Computed values

compound & space group & case & method & remark & result & observed \\
\hline
Sb$_2$Se$_2$Te & - & ultrathin sheet, uniaxially strained in-plane by +0.75%, normal to a shortest lattice vector & HSE06@PBE & - & calculated minimum direct band gap 1.504 eV & - \\
Y2HfTiO7 & Cm & - & MACE-MPA-0 (machine-learned potential) & - & compression modulus 114 GPa & - \\
BiSbTe$_3$ & Pmc2$_1$, No. 26 & - & PET-OMAD-S+D3(BJ) (machine-learned potential) & without LO-TO splitting & highest-frequency Γ mode without LO–TO splitting 155 cm-1 & BiSbTe3 (alloy, R-3m): highest zone-centre phonon 155.5 cm⁻¹ (Raman) \\
Ni$_3$Al$_2$Sb$_2$ & Cm, No. 8 & strained +1.2% in shear between [001] and [010] & PBE & - & mean density of states in a window of roughly ±0.2 eV centred on E$_F$ 0.419 states/eV per atom; total energy per atom referenced to zero strain 0.488 meV per atom; shear stress 0.789 GPa & - \\